PET-OMAD-S+D3(BJ) (machine-learned potential) run on hexagonal InGaS2 [P63mc], using the InGaSe2 cell parameters finished: lowest q = 0 optical phonon frequency ν_opt (minus sign if imaginary) = 15.25 cm⁻¹
Stillinger-Weber (force field) run on MoSeTe, ultrathin sheet, in-plane uniaxial ε = +0.75%, ⊥ shortest lattice translation finished: lowest q = 0 optical phonon frequency ν_opt (minus sign if imaginary) = 136.4 cm⁻¹
GGA-PBE run on TiAl [P-6m2], +0.8% biaxial strain in the (11-20) plane finished: lowest q = 0 optical phonon frequency ν_opt (minus sign if imaginary) = 169.4 cm⁻¹
MACE-MPA-0 (machine-learned potential) run on tetragonal CaPbHf2O6 [P4/mmm] finished: lowest q = 0 optical phonon frequency ν_opt (minus sign if imaginary) = -139.4 cm⁻¹
r²SCAN run on anatase HfO2 [I41/amd], under biaxial strain of +1% in the (001) plane, other dimensions fixed finished: lowest q = 0 optical phonon frequency ν_opt (minus sign if imaginary) = 116.7 cm⁻¹
MACE-MPA-0 (machine-learned potential) run on MgInAlO4 [Imma] finished: lowest q = 0 optical phonon frequency ν_opt (minus sign if imaginary) = 100.7 cm⁻¹
r²SCAN run on trigonal Ge3Si [P3m1], -0.75% isotropic strain within the (0001) plane finished: lowest q = 0 optical phonon frequency ν_opt (minus sign if imaginary) = 52.52 cm⁻¹
SevenNet-l3i5+D3(BJ) (machine-learned potential) run on MgNiTi2O6 [R3] finished: lowest q = 0 optical phonon frequency ν_opt (minus sign if imaginary) = 190.1 cm⁻¹
WC run on tetragonal In2PN [P-4m2] finished: lowest q = 0 optical phonon frequency ν_opt (minus sign if imaginary) = 80.08 cm⁻¹
GFN1-xTB (tight binding) run on hexagonal MoZrSe4 [P-6m2], under biaxial strain of +2% in the (0001) plane, other dimensions fixed (remark: doubtful: it relaxed to a cell whose proportions differ from the given one's by over 8%) finished: lowest q = 0 optical phonon frequency ν_opt (minus sign if imaginary) = 10.01 cm⁻¹
PET-MAD-S 1.6 (machine-learned potential) run on Li2Ag2SeTe [P4mm] finished: lowest q = 0 optical phonon frequency ν_opt (minus sign if imaginary) = -54.01 cm⁻¹
GGA-PBEsol run on Sc2InN3 [Immm], +2.4% biaxial strain in the (001) plane, other dimensions held finished: lowest q = 0 optical phonon frequency ν_opt (minus sign if imaginary) = 123.9 cm⁻¹, direction-averaged optical dielectric constant = 9.801, n_avg (long-wavelength limit, mean over directions) = 3.131
GGA-PBEsol run on InAlN2 [R-3m] finished: lowest q = 0 optical phonon frequency ν_opt (minus sign if imaginary) = 184.9 cm⁻¹, direction-averaged optical dielectric constant = 7.349
SCAN run on HfSnO4 [Cmmm], -1.5% uniaxial strain along [010] finished: lowest q = 0 optical phonon frequency ν_opt (minus sign if imaginary) = 112.5 cm⁻¹
PBE+D3(BJ) run on trigonal TiS2 [P-3m1], uniaxial strain ε = +1.2% along [1-100] finished: lowest q = 0 optical phonon frequency ν_opt (minus sign if imaginary) = 160.7 cm⁻¹
GGA-PBE run on orthorhombic ZrO2 [Pnma] finished: lowest q = 0 optical phonon frequency ν_opt (minus sign if imaginary) = 21.13 cm⁻¹, direction-averaged optical dielectric constant = 3.219, n_avg (long-wavelength limit, mean over directions) = 1.794; vs expt.: ZrO2 (cubic, Fm-3m): refractive index 2.18 (single crystal, at 589 nm, synthetic gem cubic zirconia); ZrO2 (phase not stated): electronic permittivity 4.8 (from refractive index squared)
GFN1-xTB (tight binding) run on trigonal NbS2 [P-3m1], +1% isotropic strain within the (0001) plane finished: lowest q = 0 optical phonon frequency ν_opt (minus sign if imaginary) = 129.4 cm⁻¹
PET-OMat-S (machine-learned potential) run on AuAg2Sn3 [Cmmm] finished: lowest q = 0 optical phonon frequency ν_opt (minus sign if imaginary) = -25.51 cm⁻¹
SevenNet-0 (machine-learned potential) run on tetragonal Mg3ZrHf2O9 [P4/mmm] finished: lowest q = 0 optical phonon frequency ν_opt (minus sign if imaginary) = -239.1 cm⁻¹
MACE-MPA-0 (machine-learned potential) run on monoclinic Ti2NbMoS8 [C2/m] finished: lowest q = 0 optical phonon frequency ν_opt (minus sign if imaginary) = -109.2 cm⁻¹
SevenNet-0 (machine-learned potential) run on rhombohedral PbCd3Te4 [R3m] finished: lowest q = 0 optical phonon frequency ν_opt (minus sign if imaginary) = 16.50 cm⁻¹
r²SCAN run on rhombohedral GaAl4P4As [R3m] finished: lowest q = 0 optical phonon frequency ν_opt (minus sign if imaginary) = 60.79 cm⁻¹, direction-averaged optical dielectric constant = 7.899, n_avg (long-wavelength limit, mean over directions) = 2.811, double refraction (ne − no) = -0.007
PW91 run on tetragonal ZrSiS [P4/nmm] finished: lowest q = 0 optical phonon frequency ν_opt (minus sign if imaginary) = 129.3 cm⁻¹
GGA-PBE run on hexagonal TaNbC2 [P-6m2] finished: lowest q = 0 optical phonon frequency ν_opt (minus sign if imaginary) = 201.5 cm⁻¹
SevenNet-l3i5 (machine-learned potential) run on hexagonal Hf4AlN3 [P63/mmc] finished: lowest q = 0 optical phonon frequency ν_opt (minus sign if imaginary) = 26.27 cm⁻¹
PET-MAD-S 1.6 (machine-learned potential) run on rhombohedral In7N4P3 [R3m] finished: lowest q = 0 optical phonon frequency ν_opt (minus sign if imaginary) = 31.00 cm⁻¹
PET-OMat-S (machine-learned potential) run on monoclinic HfTa2W2Cr [C2/m] finished: lowest q = 0 optical phonon frequency ν_opt (minus sign if imaginary) = 85.23 cm⁻¹
DFT-LDA run on orthorhombic PbSnSbH [Amm2] finished: lowest q = 0 optical phonon frequency ν_opt (minus sign if imaginary) = -27.45 cm⁻¹
r²SCAN run on Sr2TiGeO6 [Fm-3m] finished: lowest q = 0 optical phonon frequency ν_opt (minus sign if imaginary) = 80.29 cm⁻¹
DFT-LDA run on trigonal TiSiC2 [P3m1], under biaxial strain of +2% in the (0001) plane, other dimensions fixed finished: lowest q = 0 optical phonon frequency ν_opt (minus sign if imaginary) = 210.0 cm⁻¹
MACE-MPA-0 (machine-learned potential) run on GeZrO4 [P-4m2] finished: lowest q = 0 optical phonon frequency ν_opt (minus sign if imaginary) = -69.01 cm⁻¹
r²SCAN run on beta-Si3N4, -1.6% isotropic strain within the (0001) plane finished: lowest q = 0 optical phonon frequency ν_opt (minus sign if imaginary) = 173.6 cm⁻¹, direction-averaged optical dielectric constant = 3.983; vs expt.: unstrained Si3N4 (P63/m): electronic permittivity 4